[r2SCAN+rVV10] Br2FHo in P6_3/mmc, #194: bulk modulus = 35 GPa
[r2SCAN+rVV10] Sc5SiTe4 in I4/m: bulk modulus = 66 GPa
[r2SCAN+rVV10] BaS3Sn in Pnma, #62: bulk modulus = 56 GPa
[r2SCAN] HfZr2C3 in P-3m1: bulk modulus = 235 GPa
[r2SCAN+rVV10] Pb3Se24Tb14 in C2, #5: bulk modulus = 66 GPa
[r2SCAN+rVV10] InI in Cmcm: bulk modulus = 19 GPa
[PBEsol] AlN4Nb3 in Pm-3m, #221: bulk modulus = 300 GPa
[r2SCAN] LaNbSi3 in P63/mmc: bulk modulus = 120 GPa
[r2SCAN] Pd3Zn in I4/mmm: bulk modulus = 170 GPa
[r2SCAN+U+rVV10] Ca2O6TiW in P2_1/c, #14: bulk modulus = 191 GPa
[r2SCAN] Ta5W2 in I4/mmm, #139: bulk modulus = 227 GPa
[r2SCAN+rVV10] realgar (As4S4) in P2_1/c, #14: bulk modulus = 13 GPa [experiment: bulk modulus = 10.5 GPa (single crystal, hydrostatic single-crystal X-ray diffraction to 5.4 GPa)]
[PBEsol] OScSn in P4/nmm, #129: bulk modulus = 86 GPa
[r2SCAN] Be2PtTa2 in P4/mbm, #127: bulk modulus = 226 GPa
[r2SCAN] Y3Pd2Au3 in P-62m: bulk modulus = 99 GPa
[r2SCAN+rVV10] Na2O3Si in Cmc2_1, #36: bulk modulus = 71 GPa
[r2SCAN+rVV10] BaClO2Sb in Cmcm, #63: bulk modulus = 53 GPa
[r2SCAN+rVV10] AlBCu2Se4 in I-4, #82: bulk modulus = 86 GPa
[r2SCAN+U] AsCuFO4Ra in P2_12_12_1, #19: bulk modulus = 75 GPa
[r2SCAN] AlCa2F7 in Pnma, #62: bulk modulus = 78 GPa
[PBEsol] D019 Ni3Sn: bulk modulus = 191 GPa
[r2SCAN+rVV10] AgBaSe3Y in Cmcm, #63: bulk modulus = 51 GPa
[r2SCAN] Al4Ca2O18Si5 in Cccm, #66: bulk modulus = 128 GPa
[r2SCAN] CoMnSi4 in I4/m, #87: bulk modulus = 138 GPa
[r2SCAN] CuGa5S8 in C2, #5: bulk modulus = 52 GPa
[r2SCAN+rVV10] Ag3TbTe3 in R-3, #148: bulk modulus = 43 GPa
[r2SCAN] Cu2CdGeSeS3 in Cm: bulk modulus = 74 GPa
[r2SCAN] Ruddlesden-Popper Ba2O4Zr: bulk modulus = 116 GPa
[r2SCAN] Pt7Sb in Fm-3m: bulk modulus = 239 GPa
[r2SCAN+rVV10] 1T-Se2Sn in P-3m1, #164: bulk modulus = 33 GPa
[r2SCAN+D4] AsSb2Se2 in C2/m, #12: bulk modulus = 30 GPa
[r2SCAN+rVV10] Ag2CdSe4Si in I-42m, #121: bulk modulus = 57 GPa